First-principles data

r²SCAN+SOC gives V(Pt) (q = 0) (5-fold site) in Sr3Pt4Ga7 (P-1) (calculated in a cell of 28 atoms) an electronic density of states near the Fermi level (within about 0.4 eV) of 0.409 states/eV per atom.
PET-OMat-S+D3(BJ) (machine-learned potential) predicts that a 2D form of RhPCl2 (P3m1) (1-layer slab) has a heat of formation of -0.90 eV/atom.
r²SCAN predicts that Cu(In) (q = 0) in CuInSn (P4/nmm) (calculated in a cell of 24 atoms) has an electronic density of states near the Fermi level (within about 0.4 eV) of 0.362 states/eV per atom.
PET-MAD-S 1.6 (machine-learned potential) gives BeZn3Te4 (P-43m) a polycrystalline shear modulus in the Voigt-Reuss-Hill approximation of 26.25 GPa, an E_VRH of 66.83 GPa, a C11 of 71.87 GPa, a C12 of 37.61 GPa, a C44 of 34.96 GPa and a Poisson's ratio (Voigt–Reuss–Hill average) of 0.273.
HSE predicts that the (10-10) surface of Zr3Mn3Ge2Si (P-62m) (22.7 Å film) (remark: doubtful: it includes the strain energy of another functional's geometry) has an E_surf of 2.28 J/m2.
r²SCAN+rVV10 predicts that Nb(Ni) (q = 0) in C14 Nb2Ni3Si (36-site supercell, all Δμ = 0 relative to the elemental phases) (remark: doubtful: it includes the strain energy of another functional's geometry) has a formation energy of 0.68 eV.
GGA-PBEsol predicts that alpha-PbO2-type germanium dioxide (Pbcn) has an average volume per atom of 9.2 Å3/atom. In the lab, GeO2 (P42/mnm) shows a volume of 9.26 Å³/atom (diffraction).
TM predicts that a neutral Ca-on-Ir antisite in BaCaIr2N2 (P-4m2) (24-atom cell, from the pure elements) (remark: doubtful: it includes the strain energy of another functional's geometry) has a formation energy of 0.76 eV.
r²SCAN predicts that the (001) surface of ZrNiSi2 (Cmcm) (9.6 Å film) has a work function Φ of 4.49 eV.
LDA (VWN) predicts that Ni(Ru) (site 1 of 3) in Sc6Ru5Fe (C2/m) (1 in every 10 substituted) has an electronic density of states near the Fermi level (within about 0.4 eV) of 0.896 states/eV per atom, a spin polarization near the Fermi level of -34.45 %, a net spin magnetic moment per cell of 4.21 μB and a maximum atom-resolved spin moment of 2.019 μB.
HSE gives a neutral Ni vacancy in FeNiAu2 (P4mm) (32-atom cell) an electronic density of states near the Fermi level (within about 0.4 eV) of 0.285 states/eV per atom, a spin polarization near the Fermi level of -21.29 %, a net spin magnetic moment per cell of 32.06 μB and a maximum atom-resolved spin moment of 3.433 μB.
HSE gives V2W3N5 (P-6m2) an electronic density of states near the Fermi level (within about 0.4 eV) of 0.318 states/eV per atom.
r²SCAN+SOC predicts that Rh(Y) (q = 0) in Y2RhGa6 (P-3) (27-site supercell, all Δμ = 0 relative to the elemental phases) has a formation energy of 1.89 eV.
GGA-PBEsol gives As substituting for S (site 1 of 4) in Tl3Cu3Ta2S8 (P1) (1 in 16) a net spin magnetic moment per cell of 1 μB and a maximum atom-resolved spin moment of 0.204 μB.
SevenNet-0 (machine-learned potential) predicts that YBi5Sc2O12 (P1) has a transverse sound velocity vt of the polycrystalline aggregate of 2.090 km s⁻¹ and a ΘD (elastic) of 277.5 K.
rev-vdW-DF2 gives Al(Ge) (site 1 of 2) in ScGe2BiTe5 (R3m) (doped with 12.5% aluminum) an electronic density of states near the Fermi level (within about 0.4 eV) of 0.323 states/eV per atom.
optPBE-vdW gives the (10-11) surface of BaMg2Ag2Ga2 (R-3m) (3.9 Å film) an electronic density of states near the Fermi level (within about 0.2 eV) of 0.592 states/eV per atom.
DFT-LDA gives the (110) surface of RbAuSeS2 (C2/c) (10.9 Å film) a valence band maximum below the vacuum level of 5.33 eV.
optPBE-vdW gives YLuS3 (Cmcm) a heat of formation of -2.26 eV/atom.
rev-vdW-DF2 gives the (110) Pb4GeTe5 surface (I4) (14.2 Å thick film) an electron affinity χ of 3.49 eV.
PET-OMat-S (machine-learned potential) predicts that the (010) double perovskite La2ZnRhO6 surface (5.7 Å thick film) has an E_surf of 1.03 J/m2.
WC predicts that Mg2Cd5HgTe8 (Cm) (remark: doubtful: it includes the strain energy of another functional's geometry) has a heat of formation of -0.45 eV/atom.
HSE gives Se substituting for Bi in hexagonal K3Bi (P63/mmc) (1 in 6) a calculated largest spacing between adjacent energy levels near the Fermi level of 0.237 eV and a calculated electronic gap between occupied and empty levels of 0.000 eV.
HSE predicts that the (010) BaCuSbSe3 surface (P21/m) (8.2 Å thick film) has a calculated VBM–CBM gap of 1.84 eV.